DFT results

At the r2SCAN level, hafnium oxide (HfO2) (Cc, No. 9) (treated as non-magnetic) shows a computed E_g^dir of 5.16 eV. In the lab, HfO2 (phase not stated) shows a smallest direct gap of 5.9 eV.
At the HSE06 level, Na2Sn(C2O4)2 (C2/c) shows a computed E_g^dir of 4.14 eV and a computed band gap including spin-orbit coupling of 4.10 eV.
At the r2SCAN level, Y3AsS2 (P-3m1) shows a V/N of 22.3 A^3/atom.
At the r2SCAN level, the (0001) surface of CaZnSi (P-6m2, No. 187) (remark: on (0001), next to Ca and Si) shows an adsorption energy ΔE_ads of H2 dissociated into neighboring fragments, calculated with r2SCAN of -0.79 eV.
At the r2SCAN level, Ti3GaN (Cmcm, No. 63) shows a V/N of 13.5 A^3/atom.
According to r2SCAN+rVV10, Nb6FeRh (Pm-3, No. 200) has a max. atomic moment of 2.62 Bohr magnetons, a spontaneous magnetization of 0.00 T, an absolute spin polarisation at the Fermi level of 0.00 % and an energy gain of the FM state over the most stable alternative spin configuration of -179 meV per magnetic atom.
At the DD-RSH-CAM with spin-orbit coupling level, BeSnP2 (I-42d, No. 122) shows a computed E_g^dir − E_g (DD-RSH-CAM) of 0.07 eV.
According to HSE06, Tl3InS2 (P3m1) has a computed band gap of 0.00 eV.
At the r2SCAN level, PuNiIn5 (P4/mmm, No. 123) shows a ΔH_f of -0.36 eV/atom.
At the r2SCANh level, Sr16Ni15FeO48 (Cm, No. 8) shows a D_calc of 5.39 g/cm^3 and a formation energy with respect to competing phases of 6 meV/atom.
At the HSE06+D3 level, SrAu2SnSe4 (I222) shows a computed band gap of 1.20 eV.
At the HSEsol level, In2TeSe2 (I41md, No. 109) shows a magnetic moment of 0.00 Bohr magnetons per atom.
At the r2SCAN level, the He interstitial in CaLa2Ni6 (P6/mmm, No. 191) shows a binding energy of a single interstitial He atom of -1.67 eV, a relaxation volume Ω_rel of an interstitial helium atom of 5.8 Å³ and a change in total magnetic moment of the cell on adding one He atom of 0.01 Bohr magnetons.
At the r2SCAN level, monoclinic cadmium orthotellurate shows a ΔH_f of -1.30 eV/atom.
At the HSEsol level, Mg23HgZn8Te32 (P-42m, No. 111) shows a ΔH_f of -0.87 eV/atom.
At the r2SCAN level, Lu2Pt (Pnma, No. 62) shows a V/N of 23.1 A^3/atom.
According to r2SCAN, Si3P4 (I-42m, No. 121) has an incompressibility of 71 GPa.
According to r2SCAN+rVV10, Fe(C2H2N9)2·4H2O (P21/c, No. 14) has a V/N of 9.0 A^3/atom. In the lab, it shows a volume of 9.56 Å³/atom (296 K, diffraction).
At the r2SCAN level, the (101) surface of CaCo2Si3 (I4/mmm) (no spin) shows a surface energy per unit area of 1.60 J/m^2.
According to r2SCAN+rVV10, the (320) surface of cation-ordered orthorhombic zinc titanium nitride (remark: may be polar) has a surface energy per unit area of 2.10 J/m^2.
At the r2SCAN level, Rh10GeAs4 (R-3m, No. 166) shows a computed band gap of 0.00 eV.
At the r2SCAN+rVV10 level, the (102) surface of LaPt2Si2 (P4/nmm) shows a surface energy per unit area of 1.66 J/m^2.
At the r2SCAN level, BePd3P16F48 (F-43m) shows a D_calc of 2.55 g/cm^3, a formation energy with respect to competing phases of 115 meV/atom, a cohesive energy of the solid of 4.03 eV/atom and a Fermi-level density of states of 0.22 per eV per atom.
According to r2SCAN, Ti3CoN (Cmcm, No. 63) (remark: the magnetic order is undecided) has a magnetic moment of 0.00 Bohr magnetons per atom.